| Compound | Space group | System | Functional | Remark | Result | expt. |
|---|---|---|---|---|---|---|
| orthorhombic CaSbI | Fmmm | - | PET-MAD-S 1.6 (machine-learned potential) | without LO-TO splitting | highest-frequency Γ mode without LO–TO splitting 203 cm⁻¹ | - |
| monoclinic Ge$_{3}$Si$_{8}$C | Cm | - | PET-OMAD-S (machine-learned potential) | - | lowest zone-centre optic mode frequency (negative when imaginary) 62.33 cm⁻¹ | - |
| CdCl2 | - | sheet | DFT (PBEsol) | without LO-TO splitting | highest-frequency Γ mode without LO–TO splitting 245 cm⁻¹ | - |
| Al1 O3 Ti1 | R3c, #161 | - | DFT (PBE) | - | magnetic moment per atom 0.20 μB/atom | - |
| K2SbNbO6 | P4/mmm | - | SevenNet-0 (machine-learned potential) | - | volume 13.3 Å³ per atom | - |
| orthorhombic CoNiGeSi | Pmn2$_{1}$ | +2.4% uniaxial strain along [010] | MS2 | - | near-Fermi-level density of states (DOS, window half-width ≈ 0.2 eV) 0.336 states/eV per atom | - |
| Ti6CN5 | C2/m | -1% biaxial strain in the (100) plane | DFT (PBEsol) | - | near-Fermi-level density of states (DOS, window half-width ≈ 0.4 eV) 0.354 states/eV per atom; energy relative to the unstrained structure 3.639 meV atom⁻¹; mean in-plane normal stress in the tension-positive convention -6.178 GPa | - |
| tetragonal Li$_{2}$SrTa$_{2}$O$_{7}$ | I4/mmm | - | DFT (PBE) | - | cell length a 3.968 Å; lattice parameter c 18.48 Å; density 6.570 g/cc; average distance from each atom to its closest neighbor 2.045 Å | a = 3.95, c = 18.2 Å (diffraction) |